DFT results

## BFe3Ga (Pm-3m, no. 221), AFM, alternating (111) planes
GGA-PBEsol results
magnetization M: 0.00 μ_B/atom

## Ni3Pd2Pt3 (Pmmm, no. 47), keeping the Fe2Pt3Ni3 lattice
GGA-PBE results
magnetization M: 0.37 μ_B/atom

## AgIn2P7V (P21/m, no. 11)
GGA-PBE results
a-axis lattice constant: 6.437 Å
b-axis lattice constant: 11.80 Å
cell parameter along the c axis: 6.460 Å
lattice parameter β (conventional cell): 110.6 °

## ordered Ta0.5Nb0.5W2 (F-43m, no. 216)
r²SCAN results
computed band gap: 0.00 eV

## Ta2Nb3C2N3 (Amm2)
rev-vdW-DF2 results
mean density of states in a window of roughly ±0.2 eV centred on E_F: 0.494 states/eV per atom

## NaAu2N (P4/mmm)
SevenNet-l3i5 (machine-learned potential) results
bulk elastic modulus: 69 GPa

## FeNiO2 (Fd-3m, no. 227)
GGA-PBEsol results
remark: not the ground state
magnetization M: 1.49 μ_B/atom

## HfMnNi2O6 (R3, no. 146)
GGA-PBE results
remark: not the ground state
mass per unit volume: 7.226 g/cm^3
average distance from each atom to its closest neighbor: 1.960 Å
a-axis lattice constant: 5.081 Å
cell parameter along the c axis: 13.78 Å
⟨d_NN⟩ (Mn site, 6-fold coordination): 1.940 Å

## Hf2ZrC2N (P-3m1)
WC results
computed band gap: 0.00 eV

## Ga2TeSe (P-6m2)
PBE+D3(BJ) results
computed smallest direct gap: 0.160 eV
lab value: GaTe0.5Se0.5 (alloy, monoclinic, C2/m): band gap = 1.8 eV (nanostructure, photoluminescence)

## ordered Cd0.5Zn0.5Sn0.5Ge0.5O3 (R3, no. 146)
GGA-PBEsol results
lowest optical phonon frequency at Γ (imaginary shown as negative): 109.8 cm-1

## Cs2RbYF6 (Fm-3m)
DFT-LDA results
mass per unit volume: 4.447 g/cm^3
average distance from each atom to its closest neighbor: 2.413 Å
a-axis lattice constant: 9.389 Å
⟨d_NN⟩ (Rb site, 6-fold coordination): 2.564 Å
lab value: a = 9.625 Å (diffraction)